InO8Si2V (space group #119) | LDA+U | calculated minimum direct energy gap 1.258 eV
AlGaO3 (space group #8), at 6 GPa | TPSS | calculated minimum direct energy gap 3.733 eV [experiment: AlGaO3 (alloy, R-3c): band gap = 6.45 eV (film, XPS energy-loss onset)]